r²SCAN run on CrRu2Co in P4/mmm (remark: doubtful) finished: DOS within ~0.4 eV of E_F = 0.985 states/eV per atom, spin polarization P close to the Fermi level = -16.53 %, maximum local spin moment = 2.681 μ_B
r²SCAN run on Ba4Au3Al in Pmm2, neutral O interstitial, 32-atom cell finished: DOS within ~0.4 eV of E_F = 0.714 states/eV per atom
HSE run on CuSbTe in P2_13, no. 198 finished: DOS within ~0.4 eV of E_F = 0.449 states/eV per atom
r²SCAN run on Cs2PtH4 in P4_2/mnm, no. 136, neutral Pt_i defect, cell size N_atoms = 28 finished: maximum displacement of a host atom from its unrelaxed position = 0.576 Å
HSE12+SOC run on SrTiN2 in P4/nmm, no. 129, (100) surface plane, 17.3-Å-thick slab finished: computed band-gap energy = 2.65 eV [expt.: bulk SrTiN2 (P4/nmm): band gap = 1.63 eV (polycrystal, optical absorption edge)]
MS1 run on In2SiS in P-4m2 finished: cell volume per atom = 27.6 Å3/atom
DFT-LDA run on NiSe in R-3m, no. 166, ultrathin sheet, thickness of 2 layers finished: computed band-gap energy = 0.00 eV
HSE run on Ga2Al2PSbAs2 in Pm finished: alloy formation enthalpy from the Pmm2 parent compounds Ga2Al2PAs3 and Ga2Al2PSb3 = 18.91 meV atom⁻¹
HSE06+D3 run on Hf4ZrS5Se5 in Cm, no. 8 finished: cell volume per atom = 24.3 Å3/atom
PET-MAD-S 1.6 (machine-learned potential) run on Mo4Al3SiGe4 in Imm2 finished: heat of formation = -0.25 eV per atom
r2SCAN+D3(BJ)-ATM run on BaHgSnS4 in Ama2, no. 40, neutral Sn_Hg defect, pure-element reservoirs, 28-atom supercell finished: formation energy = 0.05 eV
GGA-PBEsol run on Nb4Ga2BC in P-31m finished: heat of formation = -0.59 eV per atom
r²SCAN run on Na2TiO3 in C2/c, (001) surface, 10.0 Å film finished: surface energy per unit area = 1.08 J/m²
HSE03 run on ScCu2Zn10 in P-1, neutral Zn vacancy (12-fold site), 26-atom cell finished: DOS within ~0.4 eV of E_F = 0.337 states/eV per atom
GGA-PBEsol run on Zr4NS, slab cut parallel to the (110) plane, thickness ≈ 8 Å, indexed as {100} in the underlying tetragonal cell, O substituted for the outermost S finished: average nearest-neighbor distance ⟨d_NN⟩ = 2.201 Å, thickness between the outermost atoms = 6.974 Å, substituent–host nearest-neighbor distance in the film = 2.022 Å
PET-OMAD-S (machine-learned potential) run on Pd8Ge in I4/mmm, neutral Pd vacancy (next to 2 Ge and 10 Pd), 27-atom cell, Pd-rich finished: formation energy = 0.97 eV